DFT results

orthorhombic silicon disulfide, germanium substitutional on sulfur (Ge_S), site fraction 1/24
functional: rVV10
energy of substitution: 2.58 eV

Y2Ru2O7 (space group Fd-3m)
functional: DFT-PBEsol
mean density of states in a window of roughly ±0.4 eV centred on EF: 0.704 states/eV per atom
spin polarization near the Fermi level: -11.88 %
maximum spin magnetic moment on a single atom: 0.257 μ_B
observed: ordered moment = 1.36 μB (cubic pyrochlore, for Ru, neutron powder diffraction)

Zr7TaCo2Ni2 (space group Cmm2)
functional: SOGGA11
mean density of states in a window of roughly ±0.4 eV centred on EF: 1.161 states/eV per atom

Ta2WSi2 (space group P4/mbm, no. 127), neutral tungsten-site vacancy (V_W), simulation box of 30 atoms
functional: DFT-r2SCAN
average displacement of first-nearest-neighbor atoms away from the defect site: -0.085 Å
greatest distance moved by any host atom: 0.110 Å

Sr2Au6Ge3 (space group P31m)
functional: rev-vdW-DF2
mean density of states in a window of roughly ±0.4 eV centred on EF: 0.397 states/eV per atom

Rb2LiCdF6 (space group Fm-3m, no. 225), potassium substitutional on lithium (K_Li), site fraction 1/4
functional: BEEF-vdW
remark: doubtful: it includes the strain energy of another functional's geometry
energy of substitution: 1.02 eV

1T-tantalum carbosulfide
functional: HSE12
calculated bandgap energy: 0.00 eV

Ba2CaReO6 (space group I4/m, no. 87), (100) surface plane, film 5.9 angstroms in thickness
functional: DFT-r2SCAN
vacuum work function: 2.31 eV

Pd3Te2Se2 (space group Cm)
functional: r²SCAN+SOC
mean density of states in a window of roughly ±0.4 eV centred on EF: 0.488 states/eV per atom

MgAuIn (space group F-43m)
functional: optB88-vdW
remark: doubtful
mean density of states in a window of roughly ±0.4 eV centred on EF: 0.435 states/eV per atom

InAl4PAs4 (space group Cm, no. 8), (010) surface plane, film 6.1 angstroms in thickness
functional: DFT-HSE06
calculated Eg^dir: 1.269 eV

FrOsF6 (space group R-3, no. 148), (11-20) surface plane, film 8.1 angstroms in thickness
functional: DFT-HSE06
E_vac − E_CBM: 4.79 eV

Mo2SSeTe2 (space group P1, no. 1), iodine substitutional on selenium (I_Se), site fraction 1/6
functional: rVV10
energy of substitution: 1.29 eV

VPdAu (space group I4mm)
functional: DFT-HSE06
remark: doubtful: it includes the strain energy of another functional's geometry
enthalpy of formation: -0.12 eV per atom

NiBiTe (space group Pmn21), (100) surface, 11.9 Å film
functional: MS-B86bl
mean density of states in a window of roughly ±0.2 eV centred on EF: 0.610 states/eV per atom

Zn5SSe2Te2 (space group Cm)
functional: r²SCAN+D3(BJ)-ATM+SOC
calculated Eg^dir: 1.359 eV

CdHg2Se2Te (space group Cmc21), (100) surface, 19.8 Å film
functional: vdW-DF2
remark: doubtful: it includes the strain energy of another functional's geometry
surface energy per unit area: 0.21 J/m2

beta-yttrium pyrosilicate (space group C2/m, no. 12), palladium substitutional on yttrium (Pd_Y), site fraction 1/6
functional: CAM-B3LYP
calculated HOMO-LUMO gap: 5.697 eV
total magnetization of the cell: 1 μ_B
maximum spin magnetic moment on a single atom: 0.661 μ_B

Sc3PdNi2 (space group P4/mmm, no. 123), (101) surface plane, film 12.0 angstroms in thickness
functional: r²SCAN+rVV10
surface energy per unit area: 2.07 J/m2

Ga2Al6N4Sb3As (space group Cm, no. 8)
functional: DFT-PBEsol
calculated bandgap energy: 0.00 eV

CaRuB (space group P4/nmm, no. 129)
functional: DFT-r2SCAN
cell parameter a: 4.001 Å
c-axis lattice parameter: 8.030 Å
ρ_calc: 3.925 g/cm³
average distance from each atom to its closest neighbor: 2.362 Å
average distance between B and its 4 nearest neighbours: 2.095 Å

CuSe2Cl (space group P2_1/c, no. 14)
functional: r²SCAN+D3(BJ)
calculated Eg^dir: 0.850 eV
observed: band gap = 1.45 eV

VPd3 (space group Pm-3m), Sr substituting for V, 1 in 8
functional: DFT-HSE06
remark: doubtful: it includes the strain energy of another functional's geometry
energy of substitution: -0.06 eV

Sc5AlN6 (space group Pmmm, no. 47)
functional: DFT-r2SCAN
cell parameter a: 3.126 Å
b: 4.463 Å
c-axis lattice parameter: 9.373 Å

Fe4CoPd2Ni (space group P4/mmm), neutral N interstitial, 32-atom cell
functional: N12
mean density of states in a window of roughly ±0.4 eV centred on EF: 0.948 states/eV per atom
spin polarization near the Fermi level: -55.09 %
total magnetization of the cell: 52.92 μ_B
maximum spin magnetic moment on a single atom: 2.721 μ_B

HgZn4S3Te2 (space group R3m, no. 160)
functional: Stillinger-Weber (force field)
elastic modulus C44: 26.72 GPa
Poisson's ratio from the Hill-averaged bulk and shear moduli: 0.332
longitudinal wave velocity of the polycrystalline aggregate: 4.925 km s⁻¹
transverse sound velocity vt of the polycrystalline aggregate: 2.470 km s⁻¹
Debye temperature from elastic wave velocities: 284.4 K

β-WB (space group Cmcm), Ag substituting for W, 1 in 14
functional: DFT-r2SCAN
cell parameter a: 3.188 Å
b: 8.479 Å
c-axis lattice parameter: 3.087 Å
average of the 7 shortest interatomic distances from the doping site: 2.422 Å
relative change in volume per atom: 0.838 %

Sn2AsTe (space group R-3m, no. 166)
functional: MACE-MPA-0 (machine-learned potential)
enthalpy of formation: -0.17 eV per atom

CsCo3O6 (space group C2/m, no. 12), neutral oxygen-site vacancy (V_O) (site 1 of 2), 30-atom host supercell, chemical potentials taken from the elemental phases
functional: DFT-PBEsol
ΔEf: 2.60 eV

Bi2O2BrI, neutral iodine-on-bromine antisite (I_Br) in a sheet, 24-atom host supercell, chemical potentials taken from the elemental phases
functional: DFT-HSE06
remark: doubtful: it includes the strain energy of another functional's geometry
ΔEf: 0.44 eV

MgHgZn2TeSe3 (space group P1, no. 1)
functional: DFT-PBEsol
transverse sound velocity vt of the polycrystalline aggregate: 1.840 km s⁻¹
Debye temperature from elastic wave velocities: 207.2 K

TiPdP (space group Pnma, no. 62)
functional: DFT-HSE06
remark: doubtful: it includes the strain energy of another functional's geometry
enthalpy of formation: -1.07 eV per atom